We ran DFT (LDA) on orthorhombic CuMgPCl in Pmm2 (under an applied pressure of 3 GPa) and found that its calculated energy band gap is 0.00 eV.
We ran GW (G₀W₀@LDA) on tetragonal HgMgBr4 in P-4m2 and found that its calculated energy band gap is 3.44 eV.
When a sheet of GeSb2Te4 (+1% uniaxial strain in its plane, at right angles to a shortest lattice vector, other dimensions held) is calculated with DFT (r2SCAN), the calculated energy band gap is 0.45 eV.
We ran DFT-PBEsol on TiSn2C3 in P3m1 and found that its calculated energy band gap is 0.00 eV.
When monoclinic In3AlN2As2 in Pm (-2.25% strain applied along the [100] axis) is calculated with DFT-PBEsol, the calculated energy band gap is 0.00 eV.
When rhombohedral PdPtRb4 in R-3m is calculated with PBEsol0, the calculated energy band gap is 1.77 eV.
We ran DFT (LDA) on hexagonal Al2SeS in P-6m2 and found that its calculated energy band gap is 1.17 eV.
We ran hybrid DFT (HSE06) on monoclinic HfSSe in P2/m (+2.25% biaxial strain in (100), no Poisson relaxation) and found that its calculated energy band gap is 1.32 eV.
We ran DFT-PBE on orthorhombic ZnPbSSe in Pmm2 (remark: doubtful: the gap is so narrow that the bands may be crossed or inverted) and found that its calculated energy band gap is 0.13 eV.
When monoclinic GaIn2Sc5N8 in Cm (ε = +1.5% along [100], all other strain components zero) is calculated with DFT-PBEsol, the calculated energy band gap is 0.98 eV.
When monoclinic Nb3TaC2N2 in Cm (-1% strain applied along the [010] axis) is calculated with DFT-PBE, the calculated energy band gap is 0.00 eV.
We ran WC on cubic Hf2SrBaO6 in Fm-3m and found that its calculated energy band gap is 3.56 eV.
When orthorhombic Hf3SiO8 in Cmmm is calculated with revPBE, the calculated energy band gap is 2.85 eV.
When cubic PbHfO3 in Pm-3m (at 16 GPa) is calculated with PW91, the calculated energy band gap is 2.50 eV. When PbHfO3 (perovskite, Pbam) at ambient pressure is measured, the band gap is 3.4 eV (optical measurement).
When monoclinic AgInO in C2/m is calculated with DFT (LDA), the calculated energy band gap is 0.00 eV.
We ran DFT (r2SCAN) on ZrHfO4 in I-4m2 and found that its calculated energy band gap is 4.62 eV.